* Cd₃SeS₂(1 0 0) surface [Imm2, No. 44], 8.4 Å thick film: r2SCAN+D3(BJ) ionization potential 6.17 eV
* SnS₂(0 0 1) surface [Fd-3m, No. 227], 10.6 Å thick film: BLYP+D3(BJ) ionization potential 5.67 eV [expt.: SnS2 (2H polytype, hexagonal layered, P-3m1): ionisation energy 6.44 eV (single crystal, (001) face, 300 K, XPS valence band and secondary electron cut-off)]
* InAl₂As₃(0 1 0) surface [Imm2, No. 44], 18.7 Å thick film: RPBE+D3 ionization potential 4.90 eV
* HfSSe [C2/m], sheet, 5 layers: r2SCAN+D3(BJ) ionization potential 6.07 eV
* Ta₂O₅, (010)-oriented film, ~13 Å thick: DFT-PBE ionization potential 5.60 eV
* In₃PAsSb(0 1 0) surface [Imm2, No. 44], 6.5 Å thick film: PBEsol+D3(BJ) ionization potential 4.64 eV
* HfSn₂SSe₅, ultrathin sheet: DFT-PBE (remark: doubtful) ionization potential 5.81 eV
* CaAl₂PbSi(11-20) surface [P3m1, No. 156], 4.3 Å thick film: DFT-PBEsol ionization potential 4.31 eV
* GeBi₂Te₄ [R-3m, No. 166], ultrathin sheet, 2L: DFT-HSE06 ionization potential 5.24 eV
* InAlN2 [R3m], (11-20) surface, 9.9 Å film: DFT-r2SCAN ionization potential 5.30 eV
* SnS(0 1 0) surface [Pnma, No. 62], 4.0 Å thick film: DFT-r2SCAN ionization potential 5.32 eV [expt.: SnS (Pnma): ionisation energy 4.71 eV (single crystal, 300 K, XPS)]
* Sb2Te3, sheet: DFT-PBE ionization potential 5.02 eV
* ScSb₃Se₂Te₄, ultrathin sheet: DFT-HSE06 (remark: doubtful) ionization potential 5.16 eV
* BeZnO₂(11-20) surface [P3m1, No. 156], 7.4 Å thick film: DFT (LDA) ionization potential 6.29 eV
* zinc-blende Si₀.₅Ge₀.₅(1 1 0) surface [F-43m, No. 216], H-capped slab of thickness 9.8 Å: DFT (LDA) ionization potential 4.31 eV
* Cs₅RbCl₆(10-10) surface [P-3m1, No. 164], 8.4 Å thick film: HSE06@PBE ionization potential 6.38 eV
* CrBr₃, ultrathin sheet: DFT-PBE ionization potential 6.30 eV
* ordered Sc₀.₇₅Al₀.₂₅N(0 1 0) surface [C2/m, No. 12], 6.2 Å thick film: DFT-PBEsol ionization potential 3.53 eV
* ScTlS₂(11-20) surface [P6₃/mmc, No. 194], 9.5 Å thick film: DFT-PBE ionization potential 4.27 eV
* SrNiO₂(0 0 1) surface [Cmcm, No. 63], 7.4 Å thick film: DFT-HSE06 (remark: doubtful: this k-mesh is coarse for a metal) ionization potential 4.45 eV
* BaSeS₃(0 0 1) surface [P2₁/m, No. 11], 13.6 Å thick film: PBEsol+D3(BJ) ionization potential 4.92 eV
* ordered Cd₀.₅Zn₀.₅Se(11-20) surface [R3m, No. 160], 8.3 Å thick film: AM05 ionization potential 5.78 eV
* CdGeO₃(11-20) surface [R-3c, No. 167], 10.6 Å thick film: DFT-r2SCAN (remark: doubtful: the cells may differ in a second way, such as a distortion that only some of them made, so their differences needn't come from the stated change) ionization potential 6.39 eV
* wurtzite BeTe(11-20) surface, 12.0 Å thick film: DFT-HSE06 ionization potential 5.84 eV